Computed values

Fe5Ir [Amm2], +0.75% shear strain between [100] and [001]; optB86b-vdW; average DOS within approximately ±0.2 eV of the Fermi level: 1.262 states/eV per atom
C15 Ir2Sc; CHGNet 0.3.0 (machine-learned potential); longitudinal wave velocity of the polycrystalline aggregate: 4.465 km/s; vt (polycrystal): 1.656 km/s; Debye characteristic temperature from elastic data: 217.5 K
tetragonal AlIn2P3 [No. 139], lattice parameters set to In2AlAs3 values; r²SCAN-L; average DOS within approximately ±0.2 eV of the Fermi level: 0.523 states/eV per atom
monoclinic Au3AlSbBi [No. 11]; MACE-MPA-0 (machine-learned potential); B0: 52 GPa
tetragonal Pt4ScCa3 [No. 123]; r2SCAN (remark: doubtful); average DOS within approximately ±0.2 eV of the Fermi level: 0.425 states/eV per atom
GeSnO3 [R3m]; vdW-DF-cx; volume: 14 Å³/atom
rhombohedral RuLaBa2O6 [No. 148]; PBEsol; highest spin moment of any atom: 1.948 μ_B; vs experiment: RuLaBa2O6 (P-1): ordered moment = 1.96 μB (powder, for Ru, neutron diffraction)
ScNiO3 [Pnma], no spin; HSE06; calculated VBM–CBM gap: 0.0 eV
orthorhombic ordered Zr0.5Ti1.5Ge [No. 42]; r2SCAN; lattice constant a: 5.166 Å; b-axis length: 9.053 Å; c lattice constant: 8.815 Å; volumetric mass density: 6.124 g/cm³; mean distance to the closest neighbouring atom: 2.662 Å; minimum first-shell coordination distance d_min of Ge: 2.583 Å
monoclinic Co6PtIrSi4 [No. 6], (001) plane strained biaxially by -1%; PBEsol; maximum first-shell Ir–neighbour separation r_max: 2.713 Å; strain perpendicular to the (001) plane: 1.121 %
trigonal Sn2VTiS8 [No. 164], (0001) plane strained biaxially by -3.6%; rVV10; magnetization M: 0.1 Bohr magnetons per atom
orthorhombic Pt3Na2O4 [No. 71]; MACE-MPA-0 (machine-learned potential); B0: 102 GPa